Calculated properties

Compound, Space group, Case, expt., Method, Remark, Formation energy [eV per atom]
YScAl3N5, Imm2, -, -, DFT-PBEsol, -, -1.39
TaNbAsP, Imm2, -, -, DFT-r2SCAN, -, -0.88
Ga3Te2S, C2/m, -, -, PET-MAD-S 1.6+D3(BJ) (machine-learned potential), -, -0.53
Al4As3P, P-43m, -, -, DFT (LDA), -, -0.50
magnesium metagermanate, R32, -, MgGeO3 (phase not stated): formation enthalpy -1208.3 kJ/mol (298 K), PBE+D3(BJ), -, -2.14
HfSnS2Se2, Pm, "two-dimensional structure, 1-layer", -, MACE-MPA-0+D3(BJ) (machine-learned potential), -, -0.86
ScNbSi2, Pmc2_1, -, -, DFT-PBE, -, -0.73
LiBiSeTe, Pmn21, -, -, optB88-vdW, doubtful: it includes the strain energy of another functional's geometry, -0.58
ScAl2InN4, Pmmm, -, -, DFT-PBE, doubtful: it includes the strain energy of another functional's geometry, -0.76
YScB4, Immm, -, -, MACE-MPA-0 (machine-learned potential), -, -0.68
alpha-silicon nitride, -, -, "formation enthalpy -1.227 eV/atom (powder, 298.15 K, fluorine combustion calorimetry)", r2SCAN+D3(BJ), doubtful: it includes the strain energy of another functional's geometry, -1.38
AgCoGaO3, Pmn2_1, -, -, DFT-PBE, -, -0.85
SnGeSi6O16, C2/m, -, -, DFT-r2SCAN, -, -2.59
Sb4Se3Te3, C2/m, -, -, r2SCAN+rVV10, doubtful: it includes the strain energy of another functional's geometry, -0.19
SnGe2Si2, Cm, -, -, DFT (LDA), doubtful: it includes the strain energy of another functional's geometry, 0.07
Au2AlGa3, Pn-3m, -, -, DFT-PBE, -, -0.27